Compound; Space group; observed; Theory; Remark; Magnetization M [Bohr magnetons per atom]
Ba3W2O9; R-3c; -; r2SCAN; -; 0.0
LuBN2; R-3m; -; r2SCAN+rVV10; -; 0.0
CsCaHfF7; Imma; -; r2SCAN; -; 0.0
Pb(OH)2; P-3m1; -; r2SCAN+rVV10; -; 0.0
HfZr2; Cm; -; r2SCAN; -; 0.0
ZrS2Cl2; P-1; -; HSE06+D3; -; 0.0
Li11Ir7Pt4Ga22; I4/mmm; -; r2SCAN; -; 0.0
ZnSbO2Cl; Cmcm; -; r2SCAN+D4; -; 0.0
ThSc2ZrSb2; P2221; -; r2SCAN+rVV10; the magnetic order is undecided; 0.0
Ag11As; C2/m; -; PBEsol; -; 0.0
MgPtGa; Pnma; -; r2SCAN; -; 0.0
BaRuP; P4/nmm; -; r2SCAN+rVV10; -; 0.0
Li2TiCl6; C2/m; -; vdW-DF-cx; -; 0.0
NiPdO4; P21/c; -; r2SCAN+rVV10; -; 0.0
KBa2Pt; P3m1; -; r2SCAN+rVV10; -; 0.0
RbBaNi4As4; P4/mmm; -; PBE; -; 0.0
KCuTe; P4/nmm; -; r2SCAN+rVV10; -; 0.0
K2Te2S; Cc; -; r2SCAN; -; 0.0
Eu2CuAsF2; R3m; -; r2SCAN; the magnetic order is undecided; 2.3
HgZn2F6; Pbcn; -; r2SCAN+rVV10; -; 0.0
B2 OsAl; -; -; PBE; -; 0.0
BaY3In4; P4/mmm; -; PBE; -; 0.0
InPO4; I41/amd; -; PBEsol; -; 0.0
AgI; F-43m; -; r2SCAN; -; 0.0
Ac4(AsO3)3(AsO4); P1; -; r2SCAN; -; 0.0
PrNiGe; P4/nmm; -; r2SCAN; 4f moments left out; 0.0
SrNiSi; Pnma; -; r2SCAN; -; 0.0
PdHgCd2; Fm-3m; -; r2SCAN; -; 0.0
Cd3Br2; P-3m1; -; r2SCAN+rVV10; -; 0.0
tetragonal double perovskite Sr2GaSbO6; -; -; rev-vdW-DF2; -; 0.0
Pd2In3Sn; C2221; -; r2SCAN; -; 0.0
CeSi; Cmcm; CeSi (orthorhombic FeB-type, Pnma): saturation moment per atom = 0.875 μB (single crystal); PBE; -; 0.0